DFT results

| formula | space group | system | method | remark | result | experiment |
|---|---|---|---|---|---|---|
| sodium indium selenide (NaInSe2) | No. 166 | - | GW (G0W0@PBE) | - | computed band-gap energy 1.88 eV | - |
| FeSi-type RuSi | P213 | - | PET-OMAD-S (machine-learned potential) | - | Hill shear modulus 90.74 GPa; VRH Young's modulus 237.0 GPa; energy relative to the CsCl-type phase 13.34 meV per atom; νH 0.306; aggregate compressional wave velocity VP 6.241 km/s; transverse sound velocity vt of the polycrystalline aggregate 3.301 km/s | - |
| intermetallic IrPtNiAl3 | No. 99 | - | GGA-PBE | - | E_form -0.82 eV/atom | - |
| NaLi3I4 | Pm-3m | - | rSCAN | - | transverse sound velocity vt of the polycrystalline aggregate 1.778 km/s; Debye characteristic temperature from elastic data 190.5 K | - |
| pyrite-type OsSe2 | - | - | PET-OMAD-S (machine-learned potential) | - | bulk modulus K 160 GPa | - |
| intermetallic ZrAl3 | No. 221 | on the lattice of ZrIr3 | r²SCAN | - | elastic constant C44 116.3 GPa; ħω_p (directional average) 7.079 eV; direction-averaged ρλ 9.304 10⁻¹⁶ Ω m²; νH 0.237; aggregate compressional wave velocity VP 8.005 km/s; transverse sound velocity vt of the polycrystalline aggregate 4.697 km/s | unstrained ZrAl3 (I4/mmm): Poisson's ratio = 0.19 (single crystal) |
| rocksalt BaS | - | - | HSE06@PBE | - | computed band-gap energy 3.02 eV | band gap = 4.0 eV |
| ZrSiC2 | P3m1 | - | GGA-PBEsol | doubtful | ε(0) 22.4 | - |
| B2 AuZn | Pm-3m | at 20 GPa | r²SCAN | - | ρ(300 K) 4.7 μΩ-cm | AuZn (Pm-3m) at ambient pressure: resistivity = 7.9 μΩ cm (298 K) |
| Hf2ZrC2N | No. 107 | - | GGA-PBEsol | - | computed band-gap energy 0.00 eV | - |
| rock-salt ZrN | Fm-3m | - | PET-OMAD-S (machine-learned potential) | - | cell volume per atom 11.8 Å³ per atom | volume = 11.99 Å³/atom (diffraction) |
| BN | No. 216 | +1% biaxial strain in the (111) plane | GGA-PBE | - | cell volume per atom 6.1 Å³ per atom | unstrained BN (F-43m): volume = 5.91 Å³/atom (diffraction) |
| mercury magnesium sulfide (HgMg2S3) | No. 156 | - | HSE06@PBE | - | computed minimum direct energy gap 2.096 eV | - |
| AlB2-type TaB2 | No. 191 | - | GGA-PBEsol | - | E_form -0.71 eV/atom | formation enthalpy = -209.2 kJ/mol (298 K) |
| 2H-SiC | - | +2% biaxial strain in the (0001) plane | r2SCAN+D4 | - | strain-induced change in total energy 15.33 meV per atom; direction-averaged in-plane stress σip (positive for tension) 11.76 GPa | - |
| intermetallic CaPb3 | No. 221 | on the lattice of LaPb3 | GGA-PBE | without LO-TO splitting | maximum zone-center phonon frequency (no LO-TO splitting) 141 cm^-1 | - |
| gallium aluminum nitride (GaAl2N3) | No. 164 | - | PBE0@PBE | - | computed minimum direct energy gap 6.175 eV | GaAl2N3 (alloy, P63mc): band gap = 4.87 eV (film, optical transmittance and reflectance) |
| B2 ScPt | No. 221 | - | r²SCAN | - | cell volume per atom 17.7 Å³ per atom | volume = 17.48 Å³/atom (diffraction) |
| tetragonal SrC2 | I4/mmm | -1% uniaxial strain along [110] | GGA-PBEsol | - | computed band-gap energy 1.36 eV | - |
| intermetallic ZnCu | No. 166 | - | WC | - | mean density of states in a window of roughly ±0.4 eV centred on EF 0.240 states/eV per atom | - |
| SrAlSiH | No. 156 | -1.5% biaxial strain in the (0001) plane | GW (G0W0@PBE) | - | computed minimum direct energy gap 1.760 eV | - |
| L21 ScNi2Sn | - | - | r²SCAN | - | cell volume per atom 15.0 Å³ per atom | volume = 15.10 Å³/atom (diffraction) |
| TaGa3 | I4/mmm | - | r²SCAN | doubtful | avg. Fermi velocity vF 3.872 10⁵ m/s | - |
| CaF2-type PtGa2 | - | - | PBEsol+SOC | - | mean density of states in a window of roughly ±0.2 eV centred on EF 0.384 states/eV per atom; avg. Fermi velocity vF 10.08 10⁵ m/s | - |